Calculated properties

Compound & Space group & System & Theory & Remark & Result & experiment \\
\hline
cubic HfS$_2$ & Fd$\bar{3}$m & - & r2SCAN & - & mean atomic volume 23.1 Å³/atom & - \\
monoclinic NdSbO$_4$ & P2$_1$/c & - & r2SCAN & - & mean atomic volume 13.3 Å³/atom & - \\
trigonal Ru$_{16}$PbBa$_7$O$_{48}$ & P$\bar{3}$1m & - & r2SCAN & - & density ρ 5.55 g cm⁻³; energy relative to competing phases 3 meV atom⁻¹; cohesive energy E$_c$ 5.13 eV/atom & - \\
γ-Fe$_2$SiO$_4$ & - & - & r²SCAN+U & - & highest magnetic moment on any atom 3.50 Bohr magnetons; spontaneous magnetization 0.00 T; energetic preference for ferromagnetism over the lowest-lying alternative ordering -6 meV per magnetic atom & Fe2SiO4 (olivine, Pnma): ordered moment 3.9 μB (for Fe, Fe II site, neutron diffraction) \\
Ca3AsN & Pnma & neutral N vacancy & r²SCAN+rVV10 & - & change in total supercell magnetisation on introducing a vacancy 0.00 Bohr magnetons & - \\
trigonal SnFe$_5$ (11$\bar{2}$0) & P$\bar{3}$m1 & - & r2SCAN & - & surface energy 1.78 J/m2 & - \\
monoclinic Ni$_8$BiGd$_7$O$_{16}$ & C2/m & - & HSE06 & - & formation energy -2.27 eV/atom & - \\
Ca16Sn15O46(CO2) & P-1 & - & r²SCANh & - & formation energy -2.41 eV/atom & - \\
orthorhombic BaGe$_2$ & Pnma & - & r2SCAN & - & mean atomic volume 30.6 Å³/atom & BaGe2 (I41/amd): volume 27.93 Å³/atom (diffraction) \\
monoclinic YRb$_3$O$_3$ & C2/m & - & DD-r²SCANH with spin-orbit coupling & - & DD-r²SCANH E$_g$(min. direct) − E$_g$(fundamental) 0.00 eV & - \\
cubic PdTa$_3$ (211) & Pm$\bar{3}$n & - & r2SCAN & - & surface energy 2.64 J/m2 & - \\
RbNdSe2 & R-3m & - & r²SCAN+rVV10 & 4f moments left out & magnetization M 0.00 μB/atom & - \\
orthorhombic IrPtO$_4$ (110) & Cmmm & - & r2SCAN & - & surface energy 1.64 J/m2 & - \\
orthorhombic CdHg$_2$Te$_2$Se & Cmc2$_1$ & - & r2SCAN & - & formation energy -0.35 eV/atom & - \\
cubic ordered Mg$_{0.25}$Zn$_{0.75}$S (331) & P$\bar{4}$3m & - & r2SCAN & - & surface energy 0.77 J/m2 & - \\
rhombohedral La$_2$NF & R$\bar{3}$m & - & r2SCAN & - & rigidity modulus 48 GPa; elastic modulus 123 GPa & - \\